Calculated properties

We ran EAM (force field) on WPd12 (Im-3) (remark: without LO-TO splitting) and found that its top zone-centre optical mode is 207 cm-1.
We ran PET-OMat-S (machine-learned potential) on VCo4Ga3 (Cmmm) (Cmmm ordered phase, 42% dissimilar pairs) and found that its Voigt–Reuss–Hill shear modulus is 63.83 GPa, its Hill Young's modulus EH is 169.9 GPa, its highest Γ-point phonon frequency of the simulation cell is 299.1 cm-1, its energy per atom referenced to the I4/mmm atomic arrangement is 8.247 meV per atom, its Poisson's ratio (Voigt–Reuss–Hill average) is 0.331 and its vL (polycrystal) is 5.432 km s⁻¹.
We ran r²SCAN on La2PdZnO6 (R-3) and found that its electron band mass is 1.48 m_0.
We ran RPA@r2SCAN on VRe (P2_1/m) and found that its E_form is -0.30 eV per atom.
When AsCu3 (phase not stated) is measured, the formation enthalpy is -2.8 kcal/mol, or -0.0304 eV/atom (298 K). We ran r²SCAN on AsCu3 (Pm-3m) and found that its E_form is 0.04 eV per atom.
Experiment gives unstrained ScCuO2 (3-layer polytype, R-3m) a = 3.216, c = 17.089 Å (diffraction). When 3R-ScCuO2 (biaxially strained by +4.5% in the (11-20) plane) is calculated with HSE06, the lattice parameter along the a axis is 3.317 Å, the lattice parameter c is 17.88 Å, the volumetric mass density is 4.266 g/cm^3, the mean nearest-neighbour distance is 1.967 Å, the d_min(O–first shell) is 1.910 Å and the first-shell O bond distance (max.) is 1.910 Å.
When C5H5FIN (P2_1/m) is calculated with vdW-DF3-opt2, the calculated Eg^dir is 2.002 eV.
We ran r²SCAN on Ca2SeF2 (P-3m1) (lattice parameters set to Ca2SF2 values) and found that its electron band mass is 0.64 m_0.
We ran SevenNet-l3i5 (machine-learned potential) on Ga4GeO4 (Cmc21) and found that its compression modulus is 64 GPa.
As measured, Bi (phase not stated) has a band gap of 0.8 eV (monolayer, planar honeycomb bonded to SiC(0001), topologically nontrivial gap). We ran HSE06 on Bi-IV (Cmce) (-3% uniaxial strain along [010], other dimensions held) and found that its calculated VBM–CBM gap is 0.00 eV.
When Y5Rh2O12 (C2/m) is calculated with r²SCAN, the net spin moment is 0.16 Bohr magnetons per atom.
We ran PBEsol on AuPdCo6In4 (P3m1) and found that its E_form is 0.15 eV per atom.
We ran r²SCAN on CsPbH (P2_1/m) and found that its E_form is -0.26 eV per atom.
When filled skutterudite LaRu4Sb12 is calculated with PET-OMat-S (machine-learned potential), the volume per atom is 24.3 Å^3/atom.
We ran r2SCAN+SOC on MgZnSi (P6_3/mmc) and found that its D(E) averaged from about 0.2 eV below to about 0.2 eV above EF is 0.124 states/eV per atom.
We ran vdW-DF2 on CaMgF4 (Cmcm) and found that its volume per atom is 13.9 Å^3/atom.
We ran optB86b-vdW on BaIrPb (P4/nmm) and found that its volume per atom is 28.7 Å^3/atom.
We ran LDA (VWN) on Cr7Ru (I4/mmm) (remark: doubtful: a missing or small moment may come from starting with too little spin, or none) and found that its D(E) averaged from about 0.2 eV below to about 0.2 eV above EF is 1.307 states/eV per atom and its max. atomic spin moment ms is 0.000 μ_B.
We ran vdW-DF on V2Pt2S6TeSe (Cm) (on the lattice of Nb2Pt2S6TeSe) and found that its net spin moment is 0.17 Bohr magnetons per atom.
We ran PBEsol on Hf2Co2SiGe3 (Amm2) and found that its volume per atom is 15.1 Å^3/atom.
When InAl4P4Sb (R3m) (biaxially strained by +1% in the (0001) plane) is calculated with PBEsol (remark: doubtful: the gap is so narrow that the bands may be inverted), the electron band mass is 0.36 m_0.
When V2PdAu (P4/mmm) is calculated with HSEsol, the volume per atom is 14.0 Å^3/atom.
When KTlBr2 (R-3m) is calculated with MS2, the volume per atom is 36.7 Å^3/atom.
When LaScSi (I4/mmm) is calculated with BEEF-vdW, the volume per atom is 25.2 Å^3/atom.